compound & symmetry & system & lab value & functional & average volume per atom [Å3/atom] \\
\hline
B2 cesium chloride & - & - & volume 35.04 Å³/atom (diffraction) & r²SCAN & 35.5 \\
fluorite-type barium fluoride & - & ε_[001] = -2.4%, uniaxial & unstrained BaF2 (Fm-3m): volume 19.86 Å³/atom (diffraction) & GGA-PBEsol & 19.3 \\
Li$_2$HI & #123 & - & - & vdW-DF-cx & 21.3 \\
zinc blende gallium antimonide & #216 & biaxially strained by -2% in the (001) plane & - & PBE+SOC & 29.4 \\
Ni3AgIn2 & P-6m2 & - & - & GGA-PBEsol & 16.3 \\
rock-salt CsF & Fm-3m & -1% biaxial strain in the (001) plane & unstrained CsF (Fm-3m): volume 27.11 Å³/atom (diffraction) & r²SCAN & 26.8 \\
wurtzite gallium nitride & #186 & 9 GPa & GaN (P63mc) at ambient pressure: volume 11.52 Å³/atom (diffraction) & GGA-PBEsol & 10.9 \\
fluorite-type strontium fluoride & - & 10 GPa & SrF2 (Fm-3m) at ambient pressure: volume 16.26 Å³/atom (diffraction) & SCAN & 14.5 \\